Ni4B3 (space group Pnma) / revTPSS / cell length a: 11.801 Å / length of lattice vector b: 2.972 Å / lattice constant c: 6.491 Å; vs lab value: a = 11.954, b = 2.982, c = 6.568 Å (diffraction, on the paper's own axes)
orthorhombic DyFeO3 / HSEsol (remark: 4f moments left out) / local spin moment on Fe: 3.95 Bohr magnetons
Ag2Nb(S2)(P2S6) (space group Pnma, orthorhombic) / r²SCANh / calculated min. direct gap: 2.63 eV
tetragonal CeC2 (space group I4/mmm, tetragonal) / LAK / local spin moment on Ce: 0.92 Bohr magnetons; vs lab value: ordered moment = 1.74 μB (for Ce, at 5 K, by neutron diffraction, on a powder)